Simulation summary

| formula | space group | functional | remark | result | measured |
|---|---|---|---|---|---|
| tetragonal RbNaIn$_{2}$Te$_{4}$ | I422 | hybrid DFT (HSE06) | - | theoretical electronic band gap 1.67 eV | - |
| PdGeSe | Pca21 | hybrid DFT (HSE06) | - | theoretical smallest direct band-gap energy E$_{g}$,dir 0.61 eV | - |
| low-temperature covellite (CuS) | - | DFT (r2SCAN) | - | theoretical electronic band gap 0.00 eV | - |
| cubic InOF | F-43m | hybrid DFT (HSE06) | - | theoretical electronic band gap 3.31 eV | - |
| Rb2AgHgF6 | I4/m | DFT (r2SCAN) | - | mass per unit volume 5.54 g/cc; E$_{compound}$ − E$_{competing}$ phases 5 meV/atom; cohesive energy per atom 3.12 eV/atom | - |
| monoclinic Cu$_{3}$VO$_{4}$ | C2/c | hybrid DFT (HSE06) | - | theoretical electronic band gap 1.58 eV | Cu3VO4 (I-42m): optical gap = 1.17 eV (roughly, at an unstated temperature, by diffuse reflectance, on a powder) |
| NaB2CN | Pmc21 | hybrid DFT (HSE06) | - | theoretical electronic band gap 1.34 eV | - |
| orthorhombic UBC | Cmcm | DFT (r2SCAN) | - | largest atomic magnetic moment 1.00 μ_B; absolute spin polarisation at the Fermi level 0.0 % | - |
| monoclinic LiCo$_{5}$ | C2/m | DFT (PBE) | - | E$_{f}$ 0.09 eV/atom | - |
| monoclinic Li$_{2}$AgF$_{4}$ | P2$_{1}$/c | hybrid DFT (HSE06) | - | Heyd–Scuseria–Ernzerhof (HSE06) energy gap E$_{g}$ 2.63 eV | - |
| NiTeO3·H2O | P21 | r2SCAN+U | - | largest atomic magnetic moment 1.70 μ_B; magnetization 0.00 T; lowest energy among non-FM spin configurations, referenced to FM -11 meV per magnetic atom | - |
| tetragonal MnFeCo$_{4}$Sn$_{2}$ | P4/mmm | DFT (r2SCAN) | - | magnetic moment per atom 1.38 Bohr magnetons per atom | - |
| tetragonal LiBaInSb$_{2}$ | I-4m2 | r2SCAN+rVV10 | - | average volume per atom 29.8 Å^3/atom | - |
| hexagonal NaNbO$_{2}$ | P-6m2 | DFT (r2SCAN) | - | magnetic moment per atom 0.00 Bohr magnetons per atom | - |
| orthorhombic CsEuZnO$_{3}$ | Cmcm | DFT (r2SCAN) | the magnetic order is undecided | largest atomic magnetic moment 6.00 μ_B; magnetization 0.62 T; lowest energy among non-FM spin configurations, referenced to FM 0.0 meV per magnetic atom | - |
| Co(OH)F | Pmn21 | DFT (r2SCAN) | - | mass per unit volume 4.40 g/cc; E$_{compound}$ − E$_{competing}$ phases -6 meV/atom; cohesive energy per atom 4.23 eV/atom | - |
| monoclinic V$_{3}$O$_{7}$ | Cm | hybrid DFT (HSE06) | - | theoretical electronic band gap 1.45 eV | - |
| triclinic ScIn$_{2}$I$_{7}$ | P1 | r2SCAN+rVV10 | - | mass per unit volume 4.34 g/cc; E$_{compound}$ − E$_{competing}$ phases 99 meV/atom; cohesive energy per atom 2.79 eV/atom | - |
| tetragonal LiGaS$_{2}$ | I-42d | r2SCAN+rVV10 | - | mass per unit volume 2.97 g/cc; E$_{compound}$ − E$_{competing}$ phases -97 meV/atom; cohesive energy per atom 3.89 eV/atom | LiGaS2 (Pna21): density = 2.94 g/cm³ (calculated X-ray density) |
| tetragonal CoIr | P4/mmm | DFT (r2SCAN) | - | shear modulus of elasticity 146 GPa; tensile modulus 368 GPa | - |
| rhombohedral Th$_{4}$VS$_{5}$ | R-3m | DFT (r2SCAN) | - | shear modulus of elasticity 47 GPa; tensile modulus 124 GPa | - |
| cubic Rb$_{2}$PbMgF$_{6}$ | Fm-3m | hybrid DFT (HSE06) | - | E$_{f}$ -2.95 eV/atom | - |
| rhombohedral Th$_{2}$Co$_{15}$Al$_{2}$ | R-3m | DFT (r2SCAN) | - | largest atomic magnetic moment 1.79 μ_B; magnetization 1.04 T; absolute spin polarisation at the Fermi level 45 %; lowest energy among non-FM spin configurations, referenced to FM 145 meV per magnetic atom | - |
| monoclinic MnFeO(AsO$_{4}$) | C2/c | r2SCAN+U | - | magnetic moment per atom 0.00 Bohr magnetons per atom | - |